Simulation summary

Sb₄GaVO₁₀ (space group Cm) by PET-OMat-S (machine-learned potential) (remark: without LO-TO splitting) → top zone-centre optical mode 884 cm^-1
LaTaO₄ (space group P2/c), -0.5% strain applied along the [001] axis by GGA-PBEsol (remark: without LO-TO splitting) → top zone-centre optical mode 778 cm^-1; vs experiment: unstrained LaTaO4 (P21/c): highest zone-centre phonon 832 cm⁻¹ (polycrystal, 97.5% dense, infrared reflectivity fit)
half-Heusler NiFeSb by DFT-LDA (remark: not the ground state; without LO-TO splitting) → top zone-centre optical mode 245 cm^-1
Ti4GaC2Bi (space group P-6m2) by PET-OMat-S (machine-learned potential) (remark: without LO-TO splitting) → top zone-centre optical mode 605 cm^-1
TiTaRu₂ (space group P4/mmm) by GGA-PBE (remark: without LO-TO splitting) → top zone-centre optical mode 269 cm^-1
hexagonal GaP, (11-20)-plane biaxial strain: +1.5% by PET-MAD-S 1.6 (machine-learned potential) (remark: without LO-TO splitting) → top zone-centre optical mode 351 cm^-1; vs experiment: unstrained GaP (F-43m): highest zone-centre phonon 366 cm⁻¹ (300 K, infrared reflectivity)
Hf4CP3 (space group Pmmm) by MACE-MPA-0 (machine-learned potential) (remark: without LO-TO splitting) → top zone-centre optical mode 437 cm^-1
lonsdaleite Ge, biaxially strained by -2.4% in the (10-10) plane, cell otherwise fixed by GGA-PBEsol (remark: doubtful: the k-mesh, or the interpolation on it, may be too coarse; without LO-TO splitting) → top zone-centre optical mode 308 cm^-1; vs experiment: unstrained Ge (4-layer polytype, P63/mmc): highest zone-centre phonon 299 cm⁻¹ (powder, Raman)